Crystal	Space group	Case	experiment	Theory	Remark	Result
orthorhombic OsB₂	Pmmn, No. 59	-	-	LDA	-	density of states within about 0.2 eV of the Fermi level 0.204 states/eV per atom
PtNi₂	P3̄m1, No. 164	-	-	GGA-PBEsol	-	density of states within about 0.2 eV of the Fermi level 1.581 states/eV per atom; mean Fermi velocity 2.861 10⁵ m/s; spin polarisation near the Fermi level -75.07 %; largest spin moment on one atom 0.737 μB
ordered Hg₀.₅Zn₀.₅Se	P3m1, No. 156	-	-	PBE+D3(BJ)	-	lowest optical phonon at the zone centre (negative if imaginary) 26.12 cm⁻¹
ordered Sb₂S₀.₅Te₂.₅	Pm, No. 6	-	-	PBE+D3(BJ)	-	shortest distance from S to its first shell of neighbours 2.627 Å; longest distance from S to its first shell of neighbours 2.745 Å
β-AlNi	-	-	-	r2SCAN+SOC	-	density of states within about 0.2 eV of the Fermi level 0.406 states/eV per atom
Y₃BiO₄Se₂	Amm2, No. 38	-0.5% biaxial strain parallel to (010)	-	LDA	-	theoretical smallest direct gap 2.011 eV
bcc Fe	Im3̄m, No. 229	-	volume 11.78 Å³/atom (298 K, diffraction)	RPBE	-	volume 11.8 Å³ per atom
Ni	Im-3m	-	Ni (Fm-3m): volume 10.94 Å³/atom (293 K, diffraction)	r²SCAN	-	volume 10.5 Å³ per atom
ζ′-Au₅Sn	-	-0.75% biaxial strain parallel to (0001)	-	GGA-PBE	-	strain normal to the (0001) plane 0.888 %
YInGaN3	C2/m	at 3 GPa	-	GGA-PBEsol	-	electron effective mass 0.12 electron masses
ReFeAs	P-62m	-	-	GGA-PBE	-	volume 13.2 Å³ per atom
MgAl₂H₈	-	freestanding sheet	-	LAK	-	ionization energy 8.24 eV
Fe₄CoPdNi₂	Amm2, No. 38	-	-	EAM (force field)	-	lowest optical phonon at the zone centre (negative if imaginary) 85.92 cm⁻¹
BiSb₃S₆	-	freestanding sheet, in-plane strain: -0.8%, biaxial	-	HSE	doubtful: the step to a band edge, which was taken from another method's bands, may not hold here	theoretical band gap 1.23 eV
Th2N2BrCl	P21/m	-	-	PBE0	-	theoretical smallest direct gap 4.655 eV
In₂Ge₄O₁₁	P1̄, No. 2	-	-	r2SCAN+D3(BJ)	doubtful	hole mass (harmonic mean over directions) 6.522 m_e